GFN1-xTB (tight binding) run on orthorhombic Ge1 Si5 (Pmma), at 4.5 GPa finished: hole conductivity effective mass (directional harmonic mean) = 0.269 m0
DFT-PBEsol run on monoclinic ordered Sn0.5Si0.5O2 (P21) (remark: doubtful) finished: hole conductivity effective mass (directional harmonic mean) = 4.808 m0
DFT-PBE run on GeSb2SeTe3, sheet, +1% uniaxial strain along a shortest lattice vector (remark: doubtful) finished: hole conductivity effective mass (directional harmonic mean) = 0.653 m0
DFT (LDA) run on orthorhombic Ga1 In2 P3 (Imm2), +1.5% uniaxial deformation along [100] finished: hole conductivity effective mass (directional harmonic mean) = 0.149 m0, energy difference ΔE with respect to the unstrained lattice = 1.592 meV atom⁻¹, σ (uniaxial, tension positive) = 1.509 GPa
DFT-PBE run on MgB2HfO6 (R-3) finished: hole conductivity effective mass (directional harmonic mean) = 2.031 m0
DFT-PBE run on monoclinic Bi6 Cd4 Cl1 I1 (C2) (remark: doubtful: the gap is so narrow that the bands may be inverted) finished: hole conductivity effective mass (directional harmonic mean) = 0.253 m0
PBEsol+D3(BJ) run on tetragonal ordered CsCl0.5Br0.5 (P4/mmm) finished: hole conductivity effective mass (directional harmonic mean) = 0.923 m0
DFT-PBEsol run on monoclinic Al4 Ga3 N8 Y1 (Pm) finished: hole conductivity effective mass (directional harmonic mean) = 2.507 m0
DFT-PBEsol run on orthorhombic ordered Sn0.5Ge0.5O2 (Pnc2) (remark: doubtful) finished: hole conductivity effective mass (directional harmonic mean) = 2.106 m0
GFN1-xTB (tight binding) run on rhombohedral Ag1 Br2 Cu1 (R3m) (remark: doubtful) finished: hole conductivity effective mass (directional harmonic mean) = 2.590 m0
vdW-DF-cx run on cubic CsPbBr3 finished: hole conductivity effective mass (directional harmonic mean) = 0.151 m0 [expt.: CsPbBr3 (Pnma): hole mass = 0.24 m_e (single crystal, angle-resolved photoelectron spectroscopy)]
DFT-PBEsol run on tetragonal Ge1 O8 Si2 Zr1 (I-4), ε_biax = +1.5% in the (001) plane, all other strains zero (remark: doubtful) finished: hole conductivity effective mass (directional harmonic mean) = 1.255 m0